First-principles data

BeRbSb in #194 by DFT (PBEsol) (remark: doubtful) => ε∞ (isotropic average) 8.045, orientationally averaged refractive index in the long-wavelength limit 2.836
Hf5Fe4Ga in P4/mmm by DFT-LDA => magnetization M 0.0 μB/atom
Ag5Pt3 in #65, +2.25% [100]/[010] shear strain by HSE06 hybrid DFT => DOS within ~0.2 eV of EF 0.343 states/eV per atom, strain energy 1.619 meV/atom, shear stress τ 1.376 GPa
Ca2GaTe4 in #11 by PET-OMAD-S (machine-learned potential) => E_form -0.9 eV atom⁻¹
GaN2Y in #12, constrained to the YInN2 lattice by r2SCAN meta-GGA => average electron effective mass 0.16 m₀
Ba4Bi2CaN2Sr in #65 by SevenNet-0 (machine-learned potential) => atomic volume 33 Å³/atom
BiRh3Zn2 in #164 by PET-OMAD-S (machine-learned potential) => stiffness matrix element C44 33.51 GPa, ν_VRH 0.408, vL (polycrystal) 4.137 km s⁻¹, speed of sound (shear waves, polycrystal) 1.633 km s⁻¹, elastic-constant Debye temperature TD 223.7 K
thortveitite-type indium disilicate, under an applied pressure of 10 GPa by r2SCAN meta-GGA => calculated band gap 4.0 eV
CCd3N2Ni9 in #164 by HSEsol => calculated band gap 0.0 eV
Cd3Se3TeZn in #6 by MACE-MPA-0 (machine-learned potential) => E_form -0.6 eV atom⁻¹
AlGaIn8P6Sb4 in #5, +3% [100]/[010] shear strain by PET-OMAD-S+D3(BJ) (machine-learned potential) => strain energy 2.517 meV/atom, shear stress τ 0.997 GPa
Co3Cu2Ti2 in #160 by EAM (force field) => atomic volume 13 Å³/atom
L12 Ir3Nb by HSE06 hybrid DFT => bulk modulus B 356 GPa
IrLiMnO6 in #162 by PET-OMat-S (machine-learned potential) => atomic volume 12 Å³/atom
GeNi2S4 in #227 by HSE06 hybrid DFT (remark: doubtful: the run may have ended in a false, metastable or unconverged electronic or spin state) => DOS within ~0.4 eV of EF 0.566 states/eV per atom
Al6C3N2 in #166, under an applied pressure of 3 GPa by SCAN+rVV10 => atomic volume 11 Å³/atom [lab value: Al6C3N2 (R-3m) at ambient pressure: volume = 11.08 Å³/atom (diffraction)]
CNbZr in #164, under an applied pressure of 2.5 GPa by AM05 => DOS within ~0.4 eV of EF 0.738 states/eV per atom
As3Y4 in #166, under an applied pressure of 4 GPa by PET-OMat-S (machine-learned potential) => atomic volume 25 Å³/atom
PRu2SiSr in #107 by DFT-LDA => atomic volume 17 Å³/atom
D019 SnV3, (0001)-plane biaxial strain: -1% by r2SCAN meta-GGA => DOS within ~0.2 eV of EF 1.197 states/eV per atom, strain energy 2.912 meV/atom, average in-plane stress (tensile positive) -2.864 GPa
C3Ge7Si6 in #160, under an applied pressure of 12 GPa by DFT (PBEsol) => atomic volume 16 Å³/atom
C16H10HgN4S4 in #5, under an applied pressure of 3 GPa by r2SCAN+D4 => atomic volume 11 Å³/atom [lab value: C16H10HgN4S4 (C2) at ambient pressure: volume = 12.51 Å³/atom (105 K, diffraction)]
C6H28N6S6Ge2 in #2 by r2SCAN meta-GGA => atomic volume 11 Å³/atom
ordered Cu3Sn0.5Ge0.5 in #123 by HISS => frequency of the lowest Γ-point optical mode (negative values denote imaginary frequencies) 91.31 1/cm